Simulation summary

Crystal & Symmetry & System & Theory & Remark & Mean atomic volume [Å3/atom] & measured \\
\hline
BiRhI6 & C2, monoclinic & -0.75% uniaxial strain along [100] & rVV10 & - & 38.6 & - \\
Ni4AuCuSn2 & Amm2, orthorhombic & - & r2SCAN+rVV10 & - & 13.6 & - \\
MgSeO4 & Pmn21 & - & r2SCAN meta-GGA & - & 11.8 & - \\
cubic perovskite barium ruthenate & Pm-3m, cubic & - & OFR2 & doubtful & 12.7 & BaRuO3 (R-3m): volume 13.78 Å³/atom (diffraction) \\
ordered Si0.5Ge0.5 & R-3m, rhombohedral & -0.75% biaxial strain in the (0001) plane & Tersoff (force field) & - & 21.0 & - \\
Ga5In3N6As2 & P3m1, trigonal & - & MACE-MPA-0 (machine-learned potential) & - & 16.4 & - \\
Sr2CaInO & P4/mmm, tetragonal & - & HSE12s & - & 26.6 & - \\
Be2Zn3SSe4 & R3m, rhombohedral & - & r2SCAN0 & - & 19.8 & - \\
MoWSi2C4 & P3m1, trigonal & - & SG4 & - & 11.3 & - \\
Ca2GaSn & P4/mmm & - & HSE12s & - & 27.2 & - \\
LaYPt2 & Amm2, orthorhombic & - & r2SCAN meta-GGA & - & 23.7 & - \\
Hf2MoN & Immm, orthorhombic & - & r2SCAN+SOC & - & 16.1 & - \\